Computed values

Task: estimate the r2SCAN result for EuPdRuGe2 (I-4m2).
Answer: largest spin moment on one atom 6.451 μB

Task: estimate the HSE06 result for Ba2LaRuO6 (R-3) (+1% uniaxial strain along [0001]).
Answer: largest spin moment on one atom 2.196 μB, energy relative to the unstrained cell 0.427 meV/atom and uniaxial stress, positive in tension 1.023 GPa
Measurements on unstrained Ba2LaRuO6 (P-1) find an ordered moment of 1.96 μB (powder, for Ru, neutron diffraction).